NaKSiF6 (P312)
functional: HSE
E_f: -3.26 eV/atom

InSb2O4Br (P4/mmm)
functional: MACE-MPA-0 (machine-learned potential)
average volume per atom: 16.0 Å3/atom

ordered PbGe0.25Sn0.75 (P-43m)
functional: GGA-PBEsol
lowest zone-center optical phonon frequency (negative if imaginary): 16.11 cm^-1

GaNaO2 (I-42d), biaxially strained by -3% in the (100) plane
functional: GGA-PBEsol
static dielectric constant κ: 7.4

HfLi4S4 (I-42m)
functional: PBEsol+SOC
hole effective mass m_h* harmonically averaged over directions: 1.492 mₑ
G_VRH: 13.71 GPa
E_VRH: 35.08 GPa
C11: 60.06 GPa
C12: 13.84 GPa

Zr5Si (R32)
functional: r²SCAN
lowest zone-center optical phonon frequency (negative if imaginary): 71.10 cm^-1

CuIrBa2 (R3m)
functional: SOGGA11
density of states within about 0.2 eV of the Fermi energy: 0.751 states/eV per atom

ordered Sr0.5Ca1.5Pb3Ga (R3m)
functional: GGA-PBEsol
average volume per atom: 29.1 Å3/atom

AlScCO (P63mc), -1.6% strain applied along the [1-100] axis
functional: r²SCAN
average volume per atom: 11.5 Å3/atom
measured: unstrained AlScCO (R-3m): volume 11.55 Å³/atom (293 K, diffraction)

Mn6SSe2Te3 (Pm)
functional: HSE
remark: not the ground state
calculated E_g: 1.48 eV

Mn2SrC2 (I4/mmm)
functional: optB88-vdW
remark: doubtful: it relaxed to a cell whose proportions differ from the given one's by over 8%
density of states within about 0.2 eV of the Fermi energy: 0.685 states/eV per atom
spin polarisation of the electronic states near the Fermi level: -20.31 %
largest atomic spin magnetic moment: 0.943 μB

CoVSi (F-43m)
functional: GGA-PBEsol
remark: without LO-TO splitting
highest-frequency Γ mode without LO–TO splitting: 374 cm^-1

InBi2SbTe6 (Cm)
functional: r²SCAN
remark: doubtful: it includes the strain energy of another functional's geometry
E_f: -0.26 eV/atom

LaRa2SbO6 (R-3)
functional: r²SCAN
remark: doubtful
Debye temperature from elastic constants: 364.1 K

CsLiGeF6 (P312), -1.5% biaxial strain in the (0001) plane
functional: HSE
a-axis length: 5.151 Å
c: 6.573 Å
theoretical density: 3.589 g/cc
mean distance to the closest neighbouring atom: 1.960 Å
shortest F nearest-neighbour distance: 1.804 Å
maximum first-shell F–neighbour separation r_max: 1.804 Å

Cd2GeSiAs3P (P1)
functional: r²SCAN
theoretical density: 5.055 g/cc
mean distance to the closest neighbouring atom: 2.389 Å
a-axis length: 5.874 Å
b-axis lattice constant: 5.913 Å
c: 6.874 Å
average bond length from P to its 4 closest atoms: 2.440 Å